- Cd2FeGaO5 (space group Cc): r²SCAN largest local spin magnetic moment μ_spin 4.060 μ_B
- AlCr3Ag4O8 (space group C2/m, No. 12): r²SCAN largest local spin magnetic moment μ_spin 2.870 μ_B
- Ni (space group I4/mmm, No. 139): GGA-PBEsol largest local spin magnetic moment μ_spin 0.000 μ_B; vs experiment: Ni (fcc, Fm-3m): ordered moment = 0.6 μB (for Ni, 0 K, neutron diffraction)
- CrMgCsF6 (space group Imma, No. 74): PBE+U largest local spin magnetic moment μ_spin 2.910 μ_B
- ZnMnSb2O7 (space group C2, No. 5), -1.6% uniaxial strain along [010]: GGA-PBE largest local spin magnetic moment μ_spin 4.417 μ_B, energy difference ΔE with respect to the unstrained lattice 0.516 meV per atom, applied uniaxial stress (σ > 0 for tension) -0.540 GPa
- Pt7Eu3B2 (space group R-3m, No. 166): PBE+U largest local spin magnetic moment μ_spin 6.740 μ_B
- Ni2SrB2O7 (space group C2, No. 5): r²SCAN largest local spin magnetic moment μ_spin 1.860 μ_B
- Ba2FeNbO6 (space group I4/mmm): GGA-PBE largest local spin magnetic moment μ_spin 4.144 μ_B
- HfNbTi2O8 (space group Pm), +1.2% shear strain between [100] and [010]: RPBE largest local spin magnetic moment μ_spin 0.297 μ_B
- VLiF4 (space group P21/c, No. 14): r²SCAN largest local spin magnetic moment μ_spin 1.880 μ_B
- FeKF3 (space group Pm-3m, No. 221): r²SCAN (remark: not the ground state) largest local spin magnetic moment μ_spin 3.424 μ_B; vs experiment: ordered moment = 4.4 μB (perovskite, for Fe, neutron diffraction)
- rhombohedral FeBiO3, -0.75% biaxial strain in the (0001) plane: GGA-PBEsol largest local spin magnetic moment μ_spin 3.598 μ_B, energy difference ΔE with respect to the unstrained lattice 1.506 meV per atom, average in-plane stress (σxx + σyy)/2 (tensile > 0) -2.398 GPa; vs experiment: unstrained FeBiO3 (R3c): ordered moment = 3.75 μB (for Fe)
- VCoCdO4 (space group Pmmn, No. 59): r²SCAN largest local spin magnetic moment μ_spin 2.600 μ_B
- ErNbO4 (space group I-4m2): PBEsol+U largest local spin magnetic moment μ_spin 2.957 μ_B
- VCa2SeO6 (space group I4/m, No. 87): PBE+U largest local spin magnetic moment μ_spin 0.970 μ_B
- FeMnMgO4 (space group Pmn21, No. 31): r²SCAN largest local spin magnetic moment μ_spin 4.070 μ_B
- Al4CoLa (space group Pmma, No. 51): GGA-PBE largest local spin magnetic moment μ_spin 0.000 μ_B
- Mn4Na4PAs3 (space group P4mm, No. 99), +0.8% biaxial strain in the (100) plane: GGA-PBEsol largest local spin magnetic moment μ_spin 3.304 μ_B, energy difference ΔE with respect to the unstrained lattice 0.630 meV per atom, average in-plane stress (σxx + σyy)/2 (tensile > 0) 0.770 GPa
- Cd2TiMnO6 (space group P4/mmm): PBE+U largest local spin magnetic moment μ_spin 3.169 μ_B
- Co3FeLi2O8 (space group R3m, No. 160): GGA-PBE largest local spin magnetic moment μ_spin 3.602 μ_B
- Mn7SbO12 (space group Cm): r²SCAN largest local spin magnetic moment μ_spin 3.920 μ_B
- FeNaF3 (space group Cmcm, No. 63): GGA-PBE largest local spin magnetic moment μ_spin 3.563 μ_B; vs experiment: FeNaF3 (Pnma): ordered moment = 4.25 μB (for Fe, at 2 K, by neutron diffraction, on a powder)
- TiMgCl3 (space group Cmcm, No. 63): GGA-PBEsol largest local spin magnetic moment μ_spin 1.795 μ_B
- MnCaF4 (space group I4/mcm, No. 140): r²SCAN largest local spin magnetic moment μ_spin 4.640 μ_B
- ZnMnS2 (space group Cm, No. 8), +1% biaxial strain in the (001) plane, other dimensions held: GGA-PBEsol largest local spin magnetic moment μ_spin 4.603 μ_B
- MnPS3 (space group C2/m), +2.25% uniaxial strain along [010]: LDA+U (remark: doubtful: the result may have an error that comes from the set-up or the analysis) largest local spin magnetic moment μ_spin 4.349 μ_B; vs experiment: unstrained MnPS3 (C2/m): ordered moment = 4.43 μB (for Mn, by neutron diffraction)
- YCr2Ge (space group Ama2): GGA-PBE largest local spin magnetic moment μ_spin 1.810 μ_B
- EuH2 (space group P42/mnm, No. 136): GGA-PBEsol largest local spin magnetic moment μ_spin 6.537 μ_B, relative energy vs. the Pnma polymorph 242.3 meV per atom
- Ba2MnMoO6 (space group Fm-3m): PBE+U largest local spin magnetic moment μ_spin 4.363 μ_B; vs experiment: ordered moment = 4.04 μB (cubic rock-salt-ordered double perovskite, powder, for Mn, neutron diffraction)
- NaMn6TlO12 (space group P2): r²SCAN largest local spin magnetic moment μ_spin 3.750 μ_B
- Mn2CoPO7 (space group Cm): r²SCAN largest local spin magnetic moment μ_spin 3.740 μ_B
- ZnCoCs6Cl10 (space group I-42m, No. 121): GGA-PBEsol largest local spin magnetic moment μ_spin 2.316 μ_B